formula, symmetry, case, method, result, experiment
Ag1 Te2 Y1, #113, -, "r²SCAN, of the electrons alone, at long wavelengths", birefringence Δn 0.143; refr. index 3.124, -
F2 N1 O3 Re2, #47, -, r²SCAN+rVV10, enthalpy of formation -1.49 eV/atom, -
rhombohedral Cr2Se3, #148, transition: Curie, PBE linear response, θCW (linear response) -37 K, "Curie-Weiss temperature -158.6 K (from the magnetic susceptibility, on a polycrystal)"
RbSn2Cl5, I4/mcm, -, "r²SCAN, of the electrons alone, at long wavelengths", birefringence Δn 0.257; refr. index 1.982, -
N3 Na1, #187, -, r2SCAN, net magnetization 0.00 Bohr magnetons per atom, -
Mg3 Ni20 P6, #225, -, r2SCAN, calculated band-gap energy 0.00 eV, -
Bi1 F1 Na6 Te1, #107, -, r2SCAN, volume 24.1 Å3/atom, -
B2 S1 Se3 W1, #156, carriers: holes, "full matrix elements in PBEsol, on HSE06's bands", μh from full matrix elements 820 cm² V⁻¹ s⁻¹, -
B1 Ga1 Hg1 Se4, #7, -, r²SCAN+rVV10, enthalpy of formation -0.37 eV/atom, -
Cu6 P2 S1, #139, -, r2SCAN, r2SCAN full-QHA average linear CTE at 300 K 26.1 ppm/K; proportion of the expansion from positive-γ modes canceled by negative-γ modes at 300 K in r²SCAN 0.0 %, -
In2Te5(I), -, -, HSE06, calculated direct band gap 1.66 eV, -
Bi2 Rh1, #14, -, r2SCAN, ρ 11.63 g/cm^3; energy above the lowest-energy combination of other phases -39 meV atom⁻¹; cohesive energy (E_coh) 3.56 eV/atom; total DOS at the Fermi energy 0.17 per eV per atom, "density 11.79 g/cm³ (arsenopyrite, 298 K)"